First-principles data

1. Ta4Os2NiPdSn4 in I-4: HSE06 calculated band gap 0.84 eV
2. MoTlOF2 in Imma, Imma order: BLYP calculated band gap 0.00 eV
3. C6H6O7 in P212121, at 1 GPa: TASK calculated band gap 5.38 eV
4. Mo2S2SeTe, free-standing 2D crystal, +2.4% biaxial strain in its plane: HSE06 calculated band gap 1.57 eV
5. CsKO8BrCl in R3m: MN12-SX calculated band gap 6.19 eV
6. Zr5PbSe8 in C2/m: HSE06 calculated band gap 0.00 eV
7. L12 Fe3Ga in Pm-3m, -1.5% uniaxial strain along [111]: PBEsol+SOC calculated band gap 0.00 eV
8. Nb4Ru4CN3 in Pmm2: HSE06 calculated band gap 0.00 eV
9. HfReIr2Co2Al2 in P-4m2: PBEsol calculated band gap 0.00 eV
10. SnGe5Te6 in P2/m: r2SCAN calculated band gap 0.00 eV
11. aluminum telluride (Al2Te3) in I41md: HSE06 calculated band gap 2.44 eV [measured: Al2Te3 (phase not stated): band gap = 2.4 eV]
12. TaGe in Immm: r2SCAN calculated band gap 0.00 eV
13. UMo2 in Cmcm: LDA calculated band gap 0.00 eV
14. CsRbNbCl4Br2 in I-4m2, -3% uniaxial strain along [001]: r2SCAN-L calculated band gap 0.00 eV
15. YbNi2O4 in C2/m: HSE06 (remark: 4f levels left out) calculated band gap 0.00 eV
16. Rb2AgAuCl5F in Fmm2, on the lattice of Cs2AgAuCl5F: ωB97X calculated band gap 6.57 eV
17. Ge3ZrO8 in P-42m, on the lattice of Hf3ZrO8: PBEsol (remark: doubtful: the gap is so narrow that the bands may be crossed or inverted) calculated band gap 0.05 eV
18. oxygen (O) in P41212, at 2 GPa: SCAN+rVV10 calculated band gap 1.31 eV
19. Sc4C3 in I-43d, -0.8% biaxial strain in the (110) plane: r2SCAN-L calculated band gap 0.46 eV
20. Ag3SbTe4 in C2/m: HSE06 calculated band gap 0.00 eV
21. B2PAs in R3m, +2.4% biaxial strain in the (10-10) plane: evGW@r2SCAN calculated band gap 1.53 eV
22. B1 cadmium sulphide, at 2.5 GPa: PBEsol (remark: doubtful: the gap is so narrow that the bands may be crossed or inverted) calculated band gap 0.11 eV [measured: CdS (P63mc) at ambient pressure: band gap = 2.42 eV]
23. Mo6PtNi2 in P-3m1: HSE06 calculated band gap 0.00 eV
24. InGaPSb in P2221, +1% biaxial strain in the (001) plane: HSE06 calculated band gap 0.39 eV